{"formula": "CdMnPI", "sg": "Cm", "case": "+2% biaxial strain in the (001) plane", "xc": "GGA-PBEsol", "magnetization M [μ_B/atom]": 0.00}
{"formula": "wurtzite CuI", "sg": "P63mc", "case": "+0.8% uniaxial strain along [0001]", "xc": "DFT-LDA", "average volume per atom [A^3/atom]": 26.3, "experiment": "unstrained CuI (P63mc): volume = 28.51 Å³/atom (diffraction)"}